Compound, Space group, System, expt., Theory, Remark, Result
trigonal MoS3TeW, #156, (0001) in-plane biaxial strain of +1%, -, PBE+D3(BJ), -, strain component in the direction normal to (0001) -0.337 %
trigonal C4Ta5Ti3, #156, -, -, PET-MAD-S 1.6 (machine-learned potential), -, V/N 13.4 Å3/atom
tetragonal tungstic oxide, #113, -, WO3 (P21/c): volume 13.22 Å³/atom (diffraction), PET-OMAD-S (machine-learned potential), -, V/N 13.9 Å3/atom
cubic perovskite CsCdF3, Pm-3m, -, -, GW (G₀W₀@PBE), -, "theoretical direct gap Eg,dir 7.338 eV"
rhombohedral AlNiW4, #166, -, -, PBEsol, -, electronic density of states near the Fermi level (within about 0.2 eV) 0.508 states/eV per atom
tetragonal AuLa2Mn3Si4, #115, (001) in-plane biaxial strain of +0.5%, -, LDA, -, strain component in the direction normal to (001) -0.656 %
MnFeCo, I4mm, -1% uniaxial strain along [110], -, PBEsol, doubtful, mean strain normal to the load axis 0.371 %
Mg4ZnO5, R-3m, -1.5% biaxial strain in the (10-10) plane, -, rigid-ion Morse (force field), -, V/N 9.2 Å3/atom
orthorhombic tantalum(V) oxide, #59, "under biaxial strain of +2.4% in the (001) plane, other dimensions fixed", -, SevenNet-0 (machine-learned potential), -, strain energy per atom 25.62 meV atom⁻¹; average in-plane stress (tensile positive) 11.40 GPa
Y3AlO6, R3, -, -, PBE, -, electron effective mass m* 0.53 m₀
MgZnO2, Pmc21, -, "MgZnO2 (alloy, P63mc): band gap 4.5 eV (film)", PBE, -, "theoretical direct gap Eg,dir 2.044 eV"
cubic dititanium carbide, -, -, -, GFN1-xTB (tight binding), -, V/N 12.7 Å3/atom
rhombohedral Ge7Sn5, #146, -, -, PET-OMat-S (machine-learned potential), -, min. optical phonon freq. at Γ (imag. as negative) 39.89 cm-1
NaLaVO4, I4mm, -, -, PET-OMat-S (machine-learned potential), -, Voigt–Reuss–Hill shear modulus 53.89 GPa; E_Hill 140.9 GPa; elastic constant C11 207.9 GPa; elastic constant C12 45.58 GPa; elastic constant C13 102.5 GPa; elastic constant C33 186.0 GPa
trigonal Ga3InS4, #156, -, -, PBE+D3(BJ), -, electron effective mass m* 0.18 m₀
rhombohedral Ag3Au3GaSb, #160, -, -, PET-OMat-S (machine-learned potential), -, enthalpy of formation 0.01 eV/atom